Simulation summary

| Formula | Symmetry | System | Theory | Remark | Electron affinity [eV] | measured |
|---|---|---|---|---|---|---|
| In2Se6Ti3 | C2/m | (010) face, film thickness 5.3 Å | HSE06 | - | 4.3 | - |
| NiRuSi2Ta2 | R3m | (11-20) face, film thickness 10.2 Å | HSE06 | - | 4.2 | - |
| ordered W0.2Mo0.8Se2 | Cm | 2D sheet, thickness 1 layer | r2SCAN+SOC | - | 3.9 | - |
| TlOCl | Pmmn | sheet, 1 layer | LDA | - | 6.5 | - |
| LiRbSe | P4/nmm | (100) face, film thickness 20.5 Å | HSE06 | - | 1.5 | - |
| BaGeLi2O4 | I-42m | (100) face, film thickness 13.4 Å | BEEF-vdW | - | 3.2 | - |
| La2O2Pd | I4/mmm | (100) face, film thickness 7.9 Å | HISS | - | 2.3 | - |
| CaF12Sb2 | C2 | 2D sheet, thickness 1 layer | HSEsol | - | 5.1 | - |
| BaCa2Br6 | P-31m | (11-20) surface, 7.4 Å film | r2SCAN+D3(BJ)+SOC | - | 2.0 | - |
| SnGeBi4Te8 | - | Sb substituting for Bi (site 1 of 2) in a sheet, 12.5% Sb | r²SCAN | - | 4.2 | - |
| Al2GaO6Sc | P-3m1 | (10-10) face, film thickness 5.4 Å | HSE06 | - | 3.6 | - |
| CuIrS2 | C2/m | (100) face, film thickness 5.8 Å | LDA | doubtful: the cells may differ in a second way, such as a distortion that only some of them made, so their differences needn't come from the stated change | 3.9 | - |
| I2Se2Zr | - | Te_Se defect (site 1 of 2) in a sheet, 1/12 substitution | WC | doubtful | 4.5 | - |
| GaO3V | Cmcm | (010) face, film thickness 18.1 Å | r²SCAN | not the ground state; doubtful: the cells may be in different spin or electronic states, so their differences needn't come from the stated change | 3.6 | - |
| ordered CaS0.8Se0.2 | C2/m | (100) face, film thickness 11.6 Å | PBEsol | - | 2.7 | - |
| Br6Na3Sc | P-31c | (0001) face, film thickness 12.9 Å | OFR2 | - | 3.8 | - |
| V2CdBr6 | C2/m | sheet, 2 layers | rVV10 | not the ground state | 4.0 | - |
| CrSbS3 | Pnma | (001) surface, 12.5 Å film | r²SCAN | - | 4.3 | - |
| CoFCl | - | neutral Co vacancy in a sheet, 36-atom cell | PBEsol | - | 6.2 | - |
| CuSbSe | Pnma | (010) surface, 6.1 Å film | r2SCAN+D3(BJ) | - | 4.3 | - |
| alpha-SeSn | Pnma | 2D sheet, number of layers: 3 | HSE06 | - | 3.4 | SeSn (orthorhombic (GeS-type, Pnma)): electron affinity = 4.03 eV ((100) face, photoemission plus optical absorption) |
| zinc-blende BeO | - | (110) face, film thickness 13.4 Å | HSE06 | - | 1.0 | BeO (P63mc): electron affinity = 1.5 eV |
| LiNbO3-type MgO3Ti | - | (11-20) face, film thickness 5.1 Å | PBEsol | - | 3.3 | - |
| BiBrCa4Te2 | I4/mmm | (100) face, film thickness 15.7 Å | PBEsol | - | 3.0 | - |
| SSeSn | C2/m | 2D sheet, thickness 1 layer | HSEsol | - | 5.2 | - |
| NaAcTe2 | R-3m | (11-20) surface, 9.4 Å film | r2SCAN-L | - | 2.5 | - |
| ordered W0.5Mo0.5S1.5Se0.5 | Pmc21 | 2D sheet, thickness 1 layer | HSE06+D3 | doubtful | 4.0 | - |
| AlAs2Ga2P | Imm2 | (010) face, film thickness 5.9 Å | r²SCAN | - | 4.9 | - |
| In4NP3 | P3m1 | (11-20) face, film thickness 4.0 Å | r²SCAN | - | 3.5 | - |
| CdO3Sn | R3c | (11-20) face, film thickness 11.1 Å | HISS+SOC | - | 5.0 | - |
| ordered WS1.5Te0.5 | C2/m | 2D sheet, number of layers: 3 | r2SCAN+D3(BJ) | doubtful | 4.5 | - |
| GeO | - | sheet | r²SCAN | - | 2.9 | - |